Simulation summary

LDA gives orthorhombic potassium iodide in Cmcm (on the lattice of TlI) a theoretical E_g^dir of 3.908 eV. Experimentally, unstrained KI (Fm-3m) has a band gap of 6.3 eV (direct).
RPBE gives hexagonal Hf₃Ru₂ in P6₃/m (remark: doubtful: it includes the strain energy of another functional's geometry) an E_form of -0.20 eV atom⁻¹.
PBEsol gives Au4GaPb in R3 a V/N of 19.5 Å3/atom.
PBE+D3(BJ) predicts that monoclinic GeSi₃O₈ in C2/m (+1% biaxial strain in the (100) plane) has a m_h* (harmonic average over directions) of 1.292 m0.
PBEsol gives GeSiAs2O in Cc an electron band mass of 0.35 m0.
MACE-MPA-0 (machine-learned potential) predicts that monoclinic FeCo₂Ni in C2/m (remark: without LO-TO splitting) has a maximum zone-center phonon frequency (no LO-TO splitting) of 272 cm⁻¹.
PET-OMAD-S (machine-learned potential) predicts that tetragonal In₂NAs in P4̄m2 has a single-crystal elastic constant C44 of 34.85 GPa, a ν (Hill average) of 0.324, an empirical-model Hv of 4.929 GPa, a polycrystalline P-wave velocity of 4.482 km s⁻¹, a transverse sound velocity v_t of the polycrystalline aggregate of 2.289 km s⁻¹ and a Θ_D (elastic) of 275.8 K.
PBEsol gives CdNaO2 in P4/mmm a Θ_D (elastic) of 395.7 K.
PET-OMAD-S (machine-learned potential) gives orthorhombic PdPt₅Ge₃ in Amm2 (+3.6% shear strain between [100] and [001]) an elastic strain energy of 4.018 meV atom⁻¹ and a shearing stress of 2.373 GPa.
PBEsol predicts that InAlCO in P3m1 (+1.2% biaxial strain in the (0001) plane) has an elastic strain energy of 2.657 meV atom⁻¹ and a mean in-plane stress (negative in compression) of 2.686 GPa.
PET-MAD-S 1.6 (machine-learned potential) gives Ge2BiSbTe5 in R3m (remark: doubtful: it includes the strain energy of another functional's geometry) an E_form of -0.12 eV atom⁻¹.
PBE predicts that monoclinic Ag₂As₂S₃Te₃ in Cm (+1% biaxial strain in the (001) plane) has a longest center-to-vertex distance in the Ag coordination polyhedron of 3.080 Å and a strain perpendicular to the (001) plane of -0.739 %.
HSE06+D3(BJ) predicts that Cd5Zn3S4Se4 in Cm has a theoretical E_g^dir of 1.799 eV.
PBE gives orthorhombic Ag₅CuSn₂ in Pmm2 (+2.4% uniaxial strain along [100]) a V/N of 18.8 Å3/atom.
LDA gives Mn6PtNiN2 in P4/mmm (+2.4% biaxial strain in the (001) plane, other dimensions held) a theoretical E_gap of 0.00 eV.
PBE predicts that cubic TiGe in F4̄3m has a calculated density of 4.013 g/cm³, an average nearest-neighbor distance of 2.530 Å, a lattice parameter a of 5.843 Å and an average Ti-site bond length (4 nearest neighbors) of 2.530 Å. When TiGe (orthorhombic, Pmm2) is measured, the density is 5.86 g/cm³.
PBE gives trigonal Ga₂AlSbAs₂ in P3m1 a V/N of 25.9 Å3/atom.
rev-vdW-DF2 predicts that CrTaS4 in P-6m2 has a V/N of 17.7 Å3/atom.
PBE gives a 2D slab of Ga₃TeS₂ (+1.5% uniaxial strain in its plane, at right angles to a shortest lattice vector) a lateral strain ε_lat (in-plane) of -0.333 %.
LDA predicts that CuInO2 in P4mm has a V/N of 11.5 Å3/atom. When CuInO2 (R-3m) is measured, the volume is 13.60 Å³/atom (diffraction).
PBEsol gives double perovskite Ba₂ScNbO₆ (remark: without LO-TO splitting) a maximum zone-center phonon frequency (no LO-TO splitting) of 794 cm⁻¹.
PBEsol gives tetragonal Al₂PBr in P4/mmm a V/N of 17.7 Å3/atom.
r2SCAN predicts that phoenicochroite (CrPb₂O₅) has a lattice parameter a of 13.99 Å, a lattice parameter b of 5.705 Å, a unit-cell parameter c of 7.159 Å, a calculated density of 6.983 g/cm³, an average nearest-neighbor distance of 1.890 Å and a conventional-cell β of 114.6 °. In the lab, it shows a = 14.001, b = 5.675, c = 7.137 Å (on the paper's own axes) and a density of 7.01 g/cm³ (phoenicochroite).
HSE06 predicts that orthorhombic LaScAl₂O₆ in Imm2 has a theoretical E_g^dir of 5.501 eV.
HSEsol gives α-alane (aluminum hydride) (-0.8% biaxial strain in the (0001) plane) a theoretical E_gap of 3.15 eV. When unstrained AlH3 (R-3c) is measured, the optical gap is 3.72 eV (powder, UV-vis diffuse reflectance absorption edge).
PBEsol gives TaNbO5 in Pm (-1% uniaxial strain along [001]) (remark: doubtful) a m_h* (harmonic average over directions) of 2.039 m0.
r2SCAN predicts that cubic TiCo₂Hg in Fm3̄m (remark: doubtful: the run may have ended in a false, metastable or unconverged electronic or spin state) has a bulk modulus B of 191 GPa.
r2SCAN+D3(BJ) predicts that MgCdTe2 in I-42d has an energy difference ΔE with respect to the R3m phase of -0.24 meV atom⁻¹.
WC gives hexagonal NiCu in P6̄m2 (remark: doubtful) a density of states N(E) averaged over approximately E_F ± 0.2 eV of 0.820 states/eV per atom, a spin polarization P close to the Fermi level of -22.43 % and a largest atomic spin magnetic moment of 0.170 μ_B.
PBEsol gives monoclinic Pt₂HgCoO₄ in P2/m (remark: doubtful) a density of states N(E) averaged over approximately E_F ± 0.2 eV of 0.599 states/eV per atom.
PBEsol gives BaCaZr2O6 in I-42m (on the lattice of SrCaZr2O6) a theoretical E_gap of 3.80 eV.
PBEsol predicts that tetragonal ThRu₂Ge₂ in I4/mmm (+0.8% uniaxial strain along [110]) has a density of states N(E) averaged over approximately E_F ± 0.2 eV of 0.485 states/eV per atom, an elastic strain energy of 0.857 meV atom⁻¹ and a uniaxial stress (tension positive) of 1.982 GPa.